Computed values

* InAl3O6 (space group R3), +2% biaxial strain in the (0001) plane: PBEsol+D3(BJ) total energy per atom referenced to zero strain 11.17 meV/atom, mean biaxial stress (tension positive) 9.284 GPa
* AsSbSeTe2 (space group No. 160): LDA minimum optical phonon frequency ω_min at the Γ point (imaginary modes negative) 52.82 cm-1
* monoclinic AlNbO4: HSE06@PBE theoretical band gap E_g 5.56 eV
* Ca3AsBr3 (space group No. 221), on the lattice of Ca3AsCl3: PBEsol theoretical E_g^dir 1.276 eV
* wurtzite LiBr: r²SCAN+D3(BJ) theoretical band gap E_g 5.72 eV [lab value: LiBr (Fm-3m): band gap 7.6 eV]
* ZrO2 (space group P42/nmc): PBE minimum optical phonon frequency ω_min at the Γ point (imaginary modes negative) 72.79 cm-1
* KO3Br (space group No. 160): PBEsol unit cell dimension a 5.927 Å, c-axis length 8.209 Å, mass density 3.331 g/cm³, mean NN distance 1.915 Å, minimum first-shell coordination distance d_min of K 2.845 Å, largest K–ligand distance in the first coordination shell 3.031 Å [lab value: a = 6.015, c = 8.142 Å (KBrO3 type), density 3270 kg/m³ (291 K)]
* HfTiW2Si4 (space group No. 25): SevenNet-0 (machine-learned potential) G_Hill 47.54 GPa, Young's modulus (Voigt–Reuss–Hill average) 131.9 GPa, VRH Poisson's ratio 0.388, polycrystalline longitudinal sound velocity 5.249 km/s, polycrystalline transverse sound velocity 2.249 km/s, Debye temperature derived from elastic moduli 302.8 K
* cubic perovskite NdNiO3: MACE-MPA-0 (machine-learned potential) cell volume per atom 11.3 Å3/atom [lab value: NdNiO3 (Pnma): volume 11.02 Å³/atom (diffraction)]
* Sc2AlN3 (space group I4/mmm), +2.4% biaxial strain in the (110) plane: PET-OMat-S+D3(BJ) (machine-learned potential) total energy per atom referenced to zero strain 16.02 meV/atom, mean biaxial stress (tension positive) 9.637 GPa
* WZ GaAs, -1.2% biaxial strain in the (0001) plane: PET-OMat-S+D3(BJ) (machine-learned potential) cell volume per atom 22.5 Å3/atom [lab value: unstrained GaAs (F-43m): volume 22.59 Å³/atom (diffraction)]
* HfZr3O8 (space group P-4m2): PBE cell volume per atom 11.4 Å3/atom
* Ag2BeSiO4 (space group No. 7): MACE-MPA-0 (machine-learned potential) G_Hill 38.76 GPa, Young's modulus (Voigt–Reuss–Hill average) 104.5 GPa, VRH Poisson's ratio 0.349, polycrystalline longitudinal sound velocity 5.434 km/s, polycrystalline transverse sound velocity 2.618 km/s, Debye temperature derived from elastic moduli 386.7 K
* cubic perovskite CaHfO3 (space group No. 221): PBE (remark: doubtful) directionally averaged hole effective mass (harmonic mean) 1.276 m_0
* ordered GaP0.5As0.5 (space group No. 156), +4.5% biaxial strain in the (0001) plane: PET-MAD-S 1.6 (machine-learned potential) cell volume per atom 23.1 Å3/atom
* LaAlP2 (space group No. 156): GW (G0W0 from PBE) theoretical band gap E_g 1.09 eV
* MgNiF4 (space group No. 65): PET-OMat-S (machine-learned potential) minimum optical phonon frequency ω_min at the Γ point (imaginary modes negative) 47.70 cm-1
* CrNbS2Se2 (space group No. 156): optB88-vdW theoretical band gap E_g 0.00 eV
* double perovskite Ba2ZnMoO6: MACE-MPA-0 (machine-learned potential) cell volume per atom 13.9 Å3/atom
* NbMoSSe3 (space group No. 156): PBE+D3(BJ) cell volume per atom 19.8 Å3/atom
* rutile ZnF2 (space group No. 136), +1.5% uniaxial strain along [001]: PBEsol (remark: doubtful) directionally averaged hole effective mass (harmonic mean) 3.569 m_0
* BiInSe3, 2D sheet: SCAN (remark: doubtful) electron affinity 4.59 eV
* ordered AlAs0.25Sb0.75 (space group No. 121), -2.4% biaxial strain in the (001) plane: SCAN cell volume per atom 26.9 Å3/atom
* cubic perovskite SrNbO3 (space group No. 221), -2.4% biaxial strain in the (001) plane: PBE mean biaxial stress (tension positive) -9.948 GPa
* Pb2NbTiO6 (space group P4mm): MACE-MPA-0 (machine-learned potential) cell volume per atom 13.8 Å3/atom
* InGaAsSb (space group Pmm2), -0.75% biaxial strain in the (010) plane: r2SCAN largest In–ligand distance in the first coordination shell 2.775 Å, strain perpendicular to the (010) plane 0.455 %
* Ni2CuSn (space group No. 40), -2.4% biaxial strain in the (001) plane: PBEsol largest Cu–ligand distance in the first coordination shell 2.871 Å, strain perpendicular to the (001) plane 2.802 %
* Ge2Si (space group No. 119), +2% biaxial strain in the (110) plane: LDA (remark: doubtful: the gap is so narrow that the bands may be crossed or inverted) theoretical E_g^dir 0.359 eV
* Si2GeSn (space group Pmm2), -2.4% biaxial strain in the (001) plane: PBE cell volume per atom 24.0 Å3/atom
* Ta3TiVC5 (space group No. 107), +0.75% uniaxial strain along [001]: MACE-MPA-0 (machine-learned potential) cell volume per atom 10.7 Å3/atom
* BaK2S2 (space group No. 164): PBEsol CBM effective mass 0.32 m_0
* NbW2Ta (space group P4mm): PBEsol formation energy per atom -0.07 eV atom⁻¹